DFT results

r²SCAN, against HSE06's band edges gives a Cr atom occupying a Hf lattice site in ordered Hf₀.₈₇₅Ti₀.₁₂₅O₂ (space group P1̄, #2) an EC − ED of 3.33 eV, an EA − EV of 1.78 eV and a distance of the deepest charge transition level from the closer band edge of 1.78 eV. r²SCAN with independent particles and HSE06's gap, at 589 nm gives the lutetium molybdenum oxide Lu₂MoO₆ (space group C2/c, #15) (gap: HSE06, wavelength: 589, thickness: 500) a refractive index at 589 nm (for photon energies below the direct gap) of 2.24 and a birefringence at 589 nm (if below the direct band gap) of 0.127. r²SCAN+rVV10 gives the scandium antimonide Sc₅Sb₃ (space group P6₃/mcm, #193) a volume per atom of 23 Å3/atom. r2SCAN predicts that the zirconium aluminum silicide ZrAl₂Si (space group I4/mmm, #139) has a volume per atom of 17 Å3/atom. RPA, on RPBE's structures gives the (111) surface of L12 AgAu3 (space group Pm-3m) a RPA adsorption energy of CO of -0.03 eV. PBEsol gives the (11̄2) facet of zirconium nitride Zr₇N₈ (space group P1̄, #2) a surface energy of 1.5 J m⁻². HSE06 predicts that Al2 Ge2 O7 (space group P3̄1m, #162) has a calculated Eg of 5.8 eV. r²SCAN+rVV10 gives the (010) facet of calcium bismuth oxide CaBiO₃ (space group P2₁/c, #14) a surface energy of 1.0 J m⁻². PBEsol predicts that the (116) surface of CaPd2Ag (space group I4/mmm) has a WF of 3.6 eV. r2SCAN gives the palladium selenide PdSe (space group P4₂/m, #84) a volume per atom of 20 Å3/atom. In experiments on PdSe (P42/mbc), the volume is 19.50 Å³/atom (153 K, diffraction). r2SCAN predicts that the (112̄1) facet of Sc-Mg-Ni compound ScMgNi (space group P6̄2m, #189) (without spin polarization) has a surface energy of 1.2 J m⁻². HSE06 gives I1 O5 Pr1 (space group C2/c, #15) (remark: 4f levels left out) a calculated Eg of 3.1 eV. r2SCAN gives the Li-Gd-Cu compound LiGdCu₄ (space group F4̄3m, #216) a magnetization M of 0.0 μB/atom. r2SCAN gives the (011̄2) facet of La-Ir-Cu compound La₂IrCu₃ (space group R3̄m, #166) a WF of 2.8 eV. r2SCAN gives Ca7PtSn16O32 (space group P1) a ΔHf of -2.0 eV per atom. r²SCAN+rVV10, against HSE06's band edges gives a Cu atom occupying a Zn lattice site in ordered ZnTe₀.₈Se₀.₂ (space group P3m1, #156) an EA − EV of 0.63 eV and a distance of the deepest charge transition level from the closer band edge of 0.63 eV.